1. zinc-blende AlAs (F-43m), -0.75% biaxial strain in the (110) plane: r2SCAN+D3(BJ) volume 22.3 A^3/atom [experiment: unstrained AlAs (F-43m): volume 22.67 Å³/atom (diffraction)]
2. Al<sub>4</sub>SbP<sub>3</sub> (P-43m): PBE volume 23.0 A^3/atom
3. A15 V3Sn (Pm-3n): LAK DOS within ~0.2 eV of E<sub>F</sub> 1.125 states/eV per atom
4. Cr (Im-3m): PBEsol C44 103.9 GPa, ν (Hill average) 0.298, polycrystalline P-wave velocity 7.718 km s⁻¹, transverse sound velocity v<sub>t</sub> of the polycrystalline aggregate 4.142 km s⁻¹, Θ<sub>D</sub> (elastic) 616.9 K [experiment: C44 99 GPa (bcc, 298 K), Poisson's ratio 0.21 (polycrystal, 295 K), longitudinal speed of sound 6850 m/s (A2 (bcc), 323 K), transverse speed of sound 4.03 km/s (isotropic), Debye temperature 630 K (calorimetric, low-temperature limit)]